r²SCAN gives a sheet of silicon an E<sub>vac</sub> − E<sub>F</sub> of 4.7 eV.
r²SCAN predicts that Ga<sub>5</sub>InN<sub>6</sub> (gallium indium nitride) [P3m1] (biaxially strained by +1% in the (0001) plane) has a strain component in the direction normal to (0001) of -0.501 %.
GGA-PBEsol gives PdIrGe (palladium iridium germanide) [P6<sub>3</sub>/mmc] (at 8 GPa) a unit-cell parameter a of 4.189 Å, a cell length c of 5.473 Å, a crystallographic density D<sub>x</sub> of 14.83 g cm⁻³, an average nearest-neighbour interatomic distance of 2.524 Å, a shortest Pd–neighbor distance in the first coordination shell of 2.418 Å and a longest Pd–neighbour distance in the first coordination sphere of 2.418 Å.
GGA-PBE gives ScGaN<sub>2</sub> (scandium gallium nitride) [R-3m] a crystallographic density D<sub>x</sub> of 5.586 g cm⁻³, an average nearest-neighbour interatomic distance of 2.186 Å, a unit-cell parameter a of 3.137 Å, a cell length c of 14.93 Å and a mean distance between the gallium site and the 6 closest atoms of 2.174 Å.
revTPSS gives CuIn intermetallic [Pm-3m] an electronic DOS in a window of about ±0.2 eV centered on the Fermi energy of 0.405 states/eV per atom and a mean Fermi velocity ⟨v<sub>F</sub>⟩ of 10.55 10⁵ m/s.
r²SCAN gives delafossite CuRhO2 [R-3m] (+0.8% uniaxial strain along [1-100]) a strain averaged over the two transverse directions of -0.220 %.
HSE06@PBE predicts that K<sub>2</sub>AgInF<sub>6</sub> (potassium silver indium fluoride) [Fm-3m] has a calculated E<sub>gap</sub> of 3.4 eV.
PET-OMAD-S (machine-learned potential) predicts that Zn<sub>2</sub>STe [P-4m2] has a softest optical mode frequency at q = 0 (negative if unstable) of 68.06 cm^-1.
rev-vdW-DF2 gives Ta<sub>3</sub>NbC<sub>4</sub> (tantalum niobium carbide) [Pm-3m] a density of states at the Fermi energy of 0.349 states/eV per atom.
GGA-PBEsol predicts that CdMgTe<sub>2</sub> (cadmium magnesium telluride) [P3m1] (biaxially strained by +0.8% in the (0001) plane) (remark: without LO-TO splitting) has an ω<sub>max</sub>(Γ) of 241 cm^-1.
r2SCAN+D3(BJ) gives orthorhombic silver difluoride (-1% [100] uniaxial strain) a longest F–neighbour distance in the first coordination sphere of 2.092 Å and a strain averaged over the two transverse directions of 0.439 %.
GGA-PBEsol gives VMn<sub>2</sub>Tl intermetallic [Fm-3m] (lattice parameters set to VMn<sub>2</sub>Al values) (remark: doubtful) a single-crystal elastic constant C12 of 329.5 GPa, a single-crystal elastic constant C44 of 133.5 GPa, a highest spin moment of any atom of 1.138 μ_B, a Poisson's ratio (Hill) of 0.395, a speed of sound (longitudinal, polycrystalline) of 5.989 km s⁻¹ and a transverse wave speed c<sub>T</sub> in a polycrystalline solid of 2.491 km s⁻¹.
Measurements on unstrained Cd2ZnSe3 (alloy, P63mc) find a band gap of 1.99 eV (295 K, photoluminescence). HSE06@PBE gives Cd<sub>2</sub>ZnSe<sub>3</sub> (cadmium zinc selenide) [P3m1] (biaxially strained by -0.75% in the (11-20) plane) a calculated lowest direct band-gap energy E<sub>dir</sub> of 1.526 eV.
r²SCAN predicts that Pb<sub>3</sub>ZrTi<sub>2</sub>O<sub>9</sub> (lead zirconium titanium oxide) [Pmm2] (biaxially strained by +2% in the (001) plane) has a volume per atom of 14 Å³/atom.
LDA predicts that MoCu<sub>5</sub> intermetallic [R-3c] has a heat of formation of 0.3 eV/atom.
GGA-PBE predicts that a sheet of vanadium diselenide (remark: doubtful) has an E<sub>vac</sub> − E<sub>F</sub> of 5.0 eV.
r2SCAN+rVV10 gives Al<sub>2</sub>TaVO<sub>8</sub> (aluminum tantalum vanadium oxide) [Cm] a hole conductivity effective mass (directional harmonic mean) of 3.201 m_e.
LDA predicts that MgZnO<sub>2</sub> (magnesium zinc oxide) [P3m1] (remark: without LO-TO splitting) has an ω<sub>max</sub>(Γ) of 560 cm^-1.
GGA-PBEsol gives Zn<sub>2</sub>HgSn intermetallic [Cm] a volume per atom of 20 Å³/atom.
AM05 predicts that ilmenite-type manganese metastannate has a highest spin moment of any atom of 4.411 μ_B.
GGA-PBE gives Zn<sub>2</sub>SSe [P3m1] (-1.5% [11-20] uniaxial strain) a calculated lowest direct band-gap energy E<sub>dir</sub> of 1.330 eV.
In experiments on unstrained TiSi2 (Fddd), the volume is 14.14 Å³/atom (diffraction). LDA predicts that C54-titanium disilicide (-3% [001] uniaxial strain) has a volume per atom of 13 Å³/atom.
GGA-PBEsol predicts that Sr<sub>2</sub>ZrTiO<sub>6</sub> (strontium zirconium titanium oxide) [P4mm] has a crystallographic density D<sub>x</sub> of 5.221 g cm⁻³, an average nearest-neighbour interatomic distance of 2.094 Å, a unit-cell parameter a of 3.996 Å, a cell length c of 8.171 Å and a minimum nearest-neighbour distance for Ti of 1.805 Å.
rVV10 gives ZnAl<sub>2</sub>P<sub>2</sub>I<sub>2</sub> [R3m] a unit-cell parameter a of 3.970 Å, a cell length c of 84.67 Å, a crystallographic density D<sub>x</sub> of 3.752 g cm⁻³, an average nearest-neighbour interatomic distance of 2.569 Å, a shortest Al–neighbor distance in the first coordination shell of 2.349 Å and a longest Al–neighbour distance in the first coordination sphere of 2.996 Å.
GGA-PBEsol predicts that SnZrN<sub>2</sub> (tin zirconium nitride) [Ima2] has a crystallographic density D<sub>x</sub> of 5.845 g cm⁻³, an average nearest-neighbour interatomic distance of 2.092 Å, a unit-cell parameter a of 6.004 Å, a unit-cell edge length b of 8.019 Å, a cell length c of 5.616 Å and a mean distance between the zirconium site and the 4 closest atoms of 2.072 Å.
Experimentally, Ru (P63/mmc) at ambient pressure has a volume of 13.57 Å³/atom (diffraction). GGA-PBEsol predicts that Ru [Im-3m] (at 4 GPa) has a volume per atom of 14 Å³/atom.
optB88-vdW predicts that Na<sub>4</sub>SrCS [P-6m2] (remark: doubtful) has an electronic DOS in a window of about ±0.2 eV centered on the Fermi energy of 0.181 states/eV per atom.
GGA-PBEsol predicts that a sheet of stannous oxide (uniaxial strain of +3% parallel to the shortest primitive vector) has an electron band mass of 0.98 m_e.
LDA gives C15 CaAl<sub>2</sub> [Fd-3m] (biaxially strained by +2% in the (001) plane) an electronic DOS in a window of about ±0.2 eV centered on the Fermi energy of 0.470 states/eV per atom, an energy difference ΔE with respect to the unstrained lattice of 7.147 meV atom⁻¹ and an average in-plane stress (tensile positive) of 2.685 GPa.
PET-OMat-S (machine-learned potential) predicts that Ba<sub>2</sub>SrCaTi<sub>4</sub>O<sub>12</sub> [I4/mmm] has a volume per atom of 13 Å³/atom.
MACE-MPA-0+D3(BJ) (machine-learned potential) predicts that Rb2CdSeSO6 [R-3m] (R-3m order with 100% unlike pairs) has a transverse wave speed c<sub>T</sub> in a polycrystalline solid of 2.139 km s⁻¹ and a Debye temperature (elastic) of 276.7 K.
GGA-PBE gives aluminium hydride [R-3c] (biaxially strained by -2.25% in the (10-10) plane) an energy difference ΔE with respect to the unstrained lattice of 3.010 meV atom⁻¹ and an average in-plane stress (tensile positive) of -2.593 GPa.